Formula & Space group & Case & experiment & Theory & Remark & Result \\
\hline
tetragonal BiOCl & P4/nmm & isolated sheet, 1 layer & - & HSE06@PBE & - & electron affinity (EA) 4.39 eV \\
ZnSnO$_{3}$ & C2/m & (001) facet, 17.4 Å film & - & DFT-PBE & - & electron affinity (EA) 6.22 eV \\
Al5P3As2 & R3m & (11-20) surface, 5.9 Å film & - & DFT-PBE & doubtful: it includes the strain energy of another functional's geometry & surface energy γ 0.86 J m⁻² \\
Y$_{2}$Hf$_{2}$ZrTi$_{3}$ & Fmm2 & - & - & AM05 & - & computed band gap E$_{g}$ 0.00 eV \\
ZrSnSe$_{4}$ & P2/m & isolated sheet, 2 layers & - & PBE+D3(BJ) & - & mean density of states in a window of roughly ±0.2 eV centred on E$_{F}$ 0.219 states/eV per atom \\
α-GeSe & - & - & smallest direct gap 1.21 eV (orthorhombic layered, 300 K, photoreflectance) & DFT (LDA) & - & computed direct band gap 0.821 eV \\
Pb$_{6}$SeS$_{5}$ & C2/m & - & - & DFT-PBE & doubtful & electron band mass 0.15 m₀ \\
MgAg$_{2}$ & C2/m & (110) facet, 5.9 Å film & - & DFT-PBE & - & mean NN distance 2.801 Å; film thickness t from the outermost nuclear positions 4.638 Å; shortest interatomic distance 2.771 Å \\